Compound; Symmetry; Theory; Remark; Result; measured
α-Sr3(PO4)2; R-3m; r2SCAN; -; "mass density 4.52 g cm⁻³; energy relative to the most stable decomposition products -48 meV atom⁻¹; cohesive energy per atom 5.85 eV atom⁻¹"; density = 4.53 g/cm³ (trigonal)
ThNbN2; R-3m; r2SCAN; -; E_f -1.38 eV atom⁻¹; -
TmNiBeB; P212121; PBE; 4f moments left out; net magnetic moment μ 0.00 μB/atom; -
HfO2; Pca21; PBE0; -; "theoretical minimum direct band gap 7.12 eV; mass density 10.46 g cm⁻³; energy relative to the most stable decomposition products 23 meV atom⁻¹"; HfO2 (phase not stated): smallest direct gap = 5.9 eV, density = 10.2 g/cm³
FeAu3F6; P-31m; r2SCAN+U; -; net magnetic moment μ 0.00 μB/atom; -
NaGaH4; Ama2; r2SCAN; -; mean atomic volume 13.1 Å^3/atom; NaGaH4 (Cmcm): volume = 13.32 Å³/atom (diffraction)
HoZrS2; P63/mmc; PBE; -; "modulus of rigidity (G) 76 GPa; Young's modulus E 186 GPa"; -
MnO; Pmmn; r2SCAN+U; -; theoretical bandgap 1.57 eV; MnO (Fm-3m): band gap = 4.1 eV (powder, O K-edge x-ray emission and absorption)